Computed values

PBEsol run on Co2MnIn (Fm-3m, cubic) finished: formation energy from the elements = 0.08 eV atom⁻¹
PBEsol run on D0c Pt3Al finished: formation energy from the elements = -0.72 eV atom⁻¹; vs lab value: Pt3Al (P4/mbm): formation enthalpy -280 kJ/mol (quoted from the de Boer 1988 and Pretorius 1991 compilations)
WC run on Sr2LuFeO6 (Fm-3m) (remark: not the ground state; doubtful: it includes the strain energy of another functional's geometry) finished: formation energy from the elements = -2.53 eV atom⁻¹
HSE06 run on LuIn3GaN5 (R3m) finished: formation energy from the elements = -0.32 eV atom⁻¹
LDA run on RbRhO2 (R-3m, rhombohedral) (remark: doubtful: it includes the strain energy of another functional's geometry) finished: formation energy from the elements = -1.27 eV atom⁻¹
HSE06 run on CuMo5 (Cmmm, orthorhombic) finished: formation energy from the elements = 0.29 eV atom⁻¹
PBEsol run on Mg2Sn4Bi3As (Cm, monoclinic) finished: formation energy from the elements = -0.06 eV atom⁻¹
LDA run on Hf4CN3 (P4/mmm, tetragonal) finished: formation energy from the elements = -1.95 eV atom⁻¹
r2SCAN+rVV10 run on Sr2LaFeRu2O9 (P-3m1) (remark: doubtful: it includes the strain energy of another functional's geometry) finished: formation energy from the elements = -2.35 eV atom⁻¹
SCAN+rVV10 run on WVO4 (Imm2, orthorhombic) (remark: doubtful: it includes the strain energy of another functional's geometry) finished: formation energy from the elements = -2.20 eV atom⁻¹
MACE-MPA-0 (machine-learned potential) run on CrAg8 (I4/mmm, tetragonal) finished: formation energy from the elements = 0.11 eV atom⁻¹
PBEsol run on TlPS2TeSe (P1, triclinic) finished: formation energy from the elements = -0.10 eV atom⁻¹